Calculated properties

- D022 niobium trialuminide: HISS electronic density of states near the Fermi level (within about 0.4 eV) 0.120 states/eV per atom
- K₂Pb₂Ge₂O₇ [P3̄, No. 147], Cs replacing K, sublattice concentration 1/6: DD-RSH-CAM+SOC calculated largest E_g near the Fermi energy 5.264 eV, calculated electronic gap between occupied and empty levels 5.264 eV
- ilmenite-type MgGeO3 [R-3]: TM atomic volume 9.8 Å³/atom [expt.: volume = 9.67 Å³/atom (diffraction)]
- Nb₄C₅ [I4/m, No. 87]: LAK (remark: doubtful: it includes the strain energy of another functional's geometry) E_f -0.13 eV/atom
- RhCo (112̄0) surface [P3̄m1, No. 164], 7.8 Å thin film: hybrid DFT (HSE06) (remark: doubtful: it includes the strain energy of another functional's geometry) surface energy γ 2.07 J m-2
- Au₃AgSn₃ (101̄1) surface [R3̄, No. 148], 12.9 Å thin film: DFT (LDA) calculated band gap 0.00 eV
- rhodium(III) bromide [C2/m, No. 12], 2D form, 3 monolayers: HSE06+D3 electron affinity 4.33 eV
- YIrPtSi2 [P4/nmm], (100) surface, 4.1 Å film: optB88-vdW (remark: doubtful: it includes the strain energy of another functional's geometry) surface energy γ 1.80 J m-2
- ordered Hf₀.₂₅Zr₀.₅Ti₀.₂₅N [P3m1, No. 156], neutral vacancy on the N sublattice (next to 2 N, 3 Ti and 3 Zr), 32-site supercell: DFT (PBEsol) electronic density of states near the Fermi level (within about 0.4 eV) 0.343 states/eV per atom
- Hf2TaC2N [P3m1]: optB88-vdW calculated band gap 0.00 eV
- SrPtPdO₆ (112̄0) surface [P312, No. 149], 7.8 Å thin film: PBEsol+DMFT calculated band gap 0.00 eV
- PdCu₅Zn₆ [C2/m, No. 12]: DFT (PBEsol) electronic density of states near the Fermi level (within about 0.4 eV) 0.289 states/eV per atom
- ZrNbSb [Pnma], (100) surface, 11.0 Å film: hybrid DFT (HSE06) electron work function 2.94 eV
- TiMnIrZn (110) surface [F4̄3m, No. 216], 8.5 Å thin film: DFT (PBEsol) electron work function 4.62 eV
- Ti₃Rh₂Pd (101) surface [P4/mmm, No. 123], 11.2 Å thin film: DFT (r2SCAN) electronic density of states near the Fermi level (within about 0.2 eV) 0.884 states/eV per atom
- MgZrRhIn (110) surface [F4̄3m, No. 216], 4.6 Å thin film: r2SCAN+SOC surface energy γ 1.37 J m-2
- ZrIrPt₂ [P4/mmm, No. 123], neutral vacancy on the Zr sublattice, 32-site supercell: DFT (PBEsol) electronic density of states near the Fermi level (within about 0.4 eV) 0.645 states/eV per atom
- Sr2Ag5Al3 [C222]: DFT (PBEsol) lattice parameter a 6.145 Å, unit cell dimension b 6.163 Å, cell parameter along the c axis 11.50 Å
- CuZnAs (0001) surface [P3̄m1, No. 164], 7.2 Å thin film: PET-MAD-S 1.6 (machine-learned potential) surface energy γ 0.56 J m-2
- Li4Pt3Si [R32], Al substituting for Si, 1 in 4: DFT (r2SCAN) electronic density of states near the Fermi level (within about 0.4 eV) 0.241 states/eV per atom
- Ge₅Si₇ [P4̄m2, No. 115]: mTASK calculated largest E_g near the Fermi energy 1.169 eV, calculated electronic gap between occupied and empty levels 1.169 eV
- orthorhombic dichromium boride (010) surface, 5.5 Å thin film: TASK electronic density of states near the Fermi level (within about 0.2 eV) 0.692 states/eV per atom
- InZnBr₃ [P1, No. 1], Hg replacing Zn (site 1 of 2), sublattice concentration 1/6: hybrid DFT (HSE06) (remark: doubtful: it includes the strain energy of another functional's geometry) substitution energy E_sub 1.49 eV
- double perovskite cesium sodium yttrium chloride: DFT (r2SCAN) polycrystalline longitudinal elastic wave velocity v_l 3.531 km/s, polycrystalline transverse sound velocity 2.019 km/s, Debye temperature (elastic) 212.8 K